Simulation summary

(110)-oriented CoMoSi surface in F-43m, cubic, 5.9 Å thick
functional: PBEsol
remark: doubtful: it includes the strain energy of another functional's geometry
surface energy: 2.30 J/m²

Ag in Fm-3m, cubic
functional: r2SCAN+rVV10
density of states within about 0.2 eV of the Fermi level: 0.264 states/eV per atom
mean Fermi velocity: 14.50 10⁵ m/s

3R-MoS<sub>2</sub>, sheet, 2-layer-thick film
functional: LDA
remark: doubtful
ionization potential: 5.55 eV
observed: MoS2 (2H monolayer, P63/mmc): ionisation energy = 6.02 eV (monolayer, UPS)

Mo, (111) film, about 10 Å thick, with Ag for the outermost Mo
functional: PBEsol
density of states within about 0.2 eV of the Fermi level: 0.921 states/eV per atom